Calculated properties

Compound & lab value & Method & Volume [Å³ per atom] \\
\hline
A15 AuNb3 & volume = 17.56 Å³/atom (diffraction) & vdW-DF-cx & 17.4 \\